Simulation summary

crystal & space group & case & functional & volume [Å³/atom] & measured \\
\hline
Li2AgAl & Fm-3m & - & PET-OMat-S (machine-learned potential) & 15 & Li2AgAl (F-43m): volume = 16.00 Å³/atom (diffraction) \\
CuGaBTe4 & I-4 & -1% uniaxial strain along [001] & DFT-PBE & 26 & - \\
EuCa4Zn5Ge5 & P3m1 & - & PBE+U & 23 & - \\
Hf$_{3}$S$_{4}$Se$_{2}$ & P-3m1 & P-3m1 chemical order, 33% hetero-pairs & optB86b-vdW & 23 & - \\